HSEsol run on titanium orthosilicate (TiSiO4) [Pmma, orthorhombic] finished: calculated E_gap = 4.86 eV
DFT (PBEsol) run on AgPd2FeO4 [C2/m, monoclinic], -3% biaxial strain in the (001) plane finished: magnetic moment = 0.24 μB/atom
DFT (PBE) run on nickel(II) telluride (NiTe) [P6_3/mmc, hexagonal] (remark: doubtful: it includes the strain energy of another functional's geometry) finished: ΔE_f = -0.12 eV atom⁻¹; vs observed: NiTe (NiAs type, P63/mmc): formation enthalpy = -37.6 kJ/mol (298 K)
Stillinger-Weber (force field) run on Cd7S5Se2 [R3m], -4.5% biaxial strain in the (0001) plane finished: cell volume per atom = 23.9 A^3/atom
r2SCAN meta-GGA run on CdZnIn4O8 [F-43m, cubic], +1.5% uniaxial strain along [001], other dimensions held finished: electron band mass = 0.20 m₀
r2SCAN meta-GGA run on TiCo2Bi [Fm-3m, cubic] (remark: doubtful) finished: cell volume per atom = 15.1 A^3/atom
DFT (PBE) run on scandium oxide (Sc2O3) [P-3m1, trigonal] (remark: without LO-TO splitting) finished: ω_max(Γ) = 536 1/cm; vs observed: Sc2O3 (Ia-3): highest zone-centre phonon = 669 cm⁻¹ (powder, Raman)
r2SCAN meta-GGA run on TaNbN [P4/nmm] finished: cell volume per atom = 13.1 A^3/atom
PET-OMat-S (machine-learned potential) run on NbTaC2 [P4/mmm, tetragonal] finished: cell volume per atom = 11.3 A^3/atom
DFT (PBE) run on BaEuAl8 [Cmmm, orthorhombic] (remark: doubtful) finished: mean density of states in a window of roughly ±0.2 eV centred on E_F = 0.363 states/eV per atom, spin polarization near the Fermi level = 26.10 %
DFT (PBEsol) run on GaAlN2 [P3m1, trigonal], -1.6% biaxial strain in the (0001) plane finished: cell volume per atom = 10.7 A^3/atom
DFT (PBE) run on Pb2SiGe3 [P3m1, trigonal] finished: mean density of states in a window of roughly ±0.2 eV centred on E_F = 0.163 states/eV per atom